| Crystal | Space group | Case | lab value | Method | Remark | Result |
|---|---|---|---|---|---|---|
| GaZr6C4 | Cmcm, orthorhombic | - | - | r2SCAN meta-GGA | - | heat of formation -0.92 eV per atom |
| Ti4YLa3O14 | R-3m, rhombohedral | - | - | HSE06 hybrid DFT | - | calculated lowest direct bandgap 4.48 eV |
| rutile TiO2 | - | Fe in an interstitial position (Fe_i) | - | r2SCAN meta-GGA | may include the filling of a band | binding energy of an extra iron atom to the host lattice -1.72 eV |
| CaIrCu | Imma | (001) surface | - | r2SCAN meta-GGA | - | surface energy 1.27 J/m2 |
| VSc8N6 | R-3, rhombohedral | - | - | r²SCAN+rVV10 | - | magnetization M 0.00 μB/atom |
| Ga2NiY(010) surface | Cmcm, orthorhombic | - | - | r2SCAN meta-GGA | - | energy of hydrogen adsorption with the regularized-restored SCAN (r²SCAN) functional -0.54 eV; energy of nitrogen adsorption with the regularized-restored SCAN (r²SCAN) functional -1.03 eV; r2SCAN adsorption energy of H relative to that of N 0.49 eV |
| CdZn2Se3 | Cc | Ag on Zn's site | - | the study of a defect (r²SCAN+rVV10, against HSE06's band edges, with one trapped carrier's self-interaction removed) | - | defect formation energy for a midgap Fermi level, minimized over the allowed atomic chemical potentials 0.44 eV |
| Zn8Y3 | Immm, orthorhombic | - | - | r2SCAN meta-GGA | - | heat of formation -0.40 eV per atom |
| Ni2HfB2(103) surface | I4/mmm, tetragonal | spin-unpolarized | - | r2SCAN meta-GGA | - | electron work function 4.31 eV |
| Fe4CoZnO8 | R3m, rhombohedral | - | Co0.5Zn0.5Fe2O4 (alloy, Fd-3m): saturation moment per atom = 0.8286 μB (nanostructure, 4 K, VSM to 10 T) | r2SCAN meta-GGA | the magnetic order is undecided | largest atomic magnetic moment 3.86 μB; saturation magnetization 1.03 T |
| spinel Fe2ZnO4(100) surface | Fd-3m, cubic | - | - | r2SCAN meta-GGA | - | surface energy 1.17 J/m2 |
| α-W2HfO8 | - | - | - | r2SCAN meta-GGA | - | hole polaron level depth (ε_pol − E_VBM) 2.71 eV; self-trapped hole (STH) binding energy 1.046 eV |
| CaYIr4 | F-43m | - | - | r2SCAN meta-GGA | - | magnetization M 0.00 μB/atom |
| La16MgPd15Sb32 | I-42m | - | - | r²SCAN+rVV10 | - | bulk modulus K 71 GPa |
| rock-salt YSe | Fm-3m | - | bulk modulus = 82 GPa (powder, high-pressure energy-dispersive XRD) | r²SCAN+rVV10 | - | bulk modulus K 88 GPa |
| ZnAg2SiO4 | Pc, monoclinic | - | - | DD-r²SCANH with spin-orbit coupling | - | minimum direct energy gap less the fundamental gap with the dielectric-dependent hybrid DD-r²SCANH 0.11 eV |
| Ir6Pa2B | Fm-3m, cubic | - | - | r²SCAN+rVV10 | - | heat of formation -0.83 eV per atom |
| Cu2SrSb2 | P4/nmm, tetragonal | - | - | r²SCAN+rVV10 | - | magnetization M 0.00 μB/atom |
| pure-silica zeolite A (SiO2) | - | S substituting for Si (S_Si) | - | r²SCAN, against HSE06's band edges | - | donor ionization energy 5.33 eV; acceptor transition level relative to the valence band maximum 6.30 eV; depth ΔE of the deepest defect level from the closer of E_c and E_v 2.04 eV |
| Cd2SeS | I-42d | - | - | r²SCAN+rVV10 | - | magnetization M 0.00 μB/atom |
| In2Ba | Imma, orthorhombic | compare: elements | - | DFT-LDA | - | LDA equilibrium volume 29.89 A^3/atom; energy of formation ΔE_f (DFT-LDA) -0.586 eV per atom |
| Ti3Hf2Pb5O15 | Pmm2, orthorhombic | - | - | HSE06 hybrid DFT | - | calculated band gap 3.32 eV |
| Al16Fe3Y4(001) surface | P4/mmm, tetragonal | - | - | r2SCAN meta-GGA | on the YAl side of (001), next to Al and Y, at a higher saddle than the lowest, with the bond at 1.20 Å | transition-state (TS) energy for N2 splitting at the r2SCAN level 0.124 eV |
| Nb2LiSe4 | P-3m1, trigonal | - | - | r2SCAN meta-GGA | - | volume per atom 20.3 A^3/atom |
| Pd7MgAs2 | I4/mmm, tetragonal | - | - | r2SCAN meta-GGA | - | modulus of rigidity (G) 46 GPa; E 126 GPa |
| Al2Nb | P6_3/mmc, hexagonal | - | - | r2SCAN meta-GGA | - | modulus of rigidity (G) 93 GPa; E 232 GPa |
| Ir2Ge3(10-10) surface | P6_3/mmc, hexagonal | - | - | r2SCAN meta-GGA | - | surface energy 1.12 J/m2 |
| AlScY(131) surface | Cmcm, orthorhombic | - | - | r²SCAN+rVV10 | perhaps lowered by a distortion | surface energy 1.35 J/m2 |
| ZnMg7Ag16Ge8O32 | I-4, tetragonal | - | - | r2SCAN meta-GGA | - | heat of formation -1.44 eV per atom |
| Zr5HfC4 | C2/m, monoclinic | Na in an interstitial position (Na_i) | - | r2SCAN meta-GGA | - | binding energy of an extra sodium atom to the host lattice -4.91 eV; single-Na insertion potential -4.91 V; relaxation volume of one Na interstitial 13.9 Å3; ΔM_tot of the cell on adding one Na atom 0.00 μB |
| AgS2 | Pa-3 | (210) surface | - | r2SCAN meta-GGA | - | surface energy 0.42 J/m2 |
| RuNi2Sc8(010) surface | C2/m, monoclinic | spin-unpolarized | - | r2SCAN meta-GGA | - | electron work function 3.48 eV |